Formula & Space group & Case & Theory & Remark & Result & measured \\
\hline
Cs2AgBiCl6 double perovskite & Fm-3m & -2.4% biaxial strain in the (001) plane & DFT-PBEsol & without LO-TO splitting & highest zone-center phonon 294 cm-1 & unstrained Cs2AgBiCl6 (Fm-3m): highest zone-centre phonon 280 cm⁻¹ (single crystal, Raman spectroscopy at 532 nm) \\
KAlSbH & R3m & - & DFT-PBEsol & doubtful & hole mass (harmonic mean over directions) 0.267 m_e & - \\
W$_2$VSi$_2$C$_5$ & P3m1 & - & SCAN+rVV10 & - & volume 11 Å³/atom & - \\
Ir$_2$ZnAl & P4/mmm & - & DFT-r2SCAN & - & formation energy -0.7 eV/atom & - \\
NbMoIr$_2$Al$_4$ & P-4m2 & - & HSE12s & - & calculated band gap 0.0 eV & - \\
Zn$_4$S$_3$Se & Pmn2$_1$ & - & DFT-r2SCAN & - & formation energy -1.0 eV/atom & - \\
AgRhS$_2$ & R-3m & - & DFT-PBEsol & - & lowest optical phonon at the zone centre (negative if imaginary) 68.34 cm⁻¹ & - \\
Rb$_5$AuI$_4$ & I4/mmm & - & optPBE-vdW & - & volume 50 Å³/atom & - \\
CsKS & P42/mmc & - & DFT-HSE06 & - & calculated smallest direct gap 2.851 eV & - \\
In$_3$Al$_2$P$_5$ & I-4m2 & - & DFT-HSE06 & - & calculated smallest direct gap 2.050 eV & In3Al2P5 (alloy, P63mc): band gap 2.23 eV (nanostructure, 300 K, photoluminescence) \\
CdZn$_3$O$_4$ & P-4m2 & - & DFT-PBEsol & - & hole mass (harmonic mean over directions) 0.232 m_e & - \\
Cd$_2$HgSeTe$_2$ & Cm & +2.25% shear strain between [001] and [010] & DFT-HSE06 & - & calculated band gap 0.8 eV & - \\
Rh2Ni2AsP & P4mm & - & PET-OMat-S (machine-learned potential) & - & volume 13 Å³/atom & - \\
TaP & I41md & -1.6% biaxial strain in the (001) plane & Hartree-Fock+SOC & - & volume 16 Å³/atom & - \\
CsRbPdCl$_4$ & Pmmm & - & r2SCAN+SOC & doubtful & electron effective mass 1.47 m_e & - \\
BaCa$_2$PAs & P4mm & - & PET-MAD-S 1.6 (machine-learned potential) & - & elastic constant C44 15.34 GPa; Poisson's ratio (Hill average) 0.256 & - \\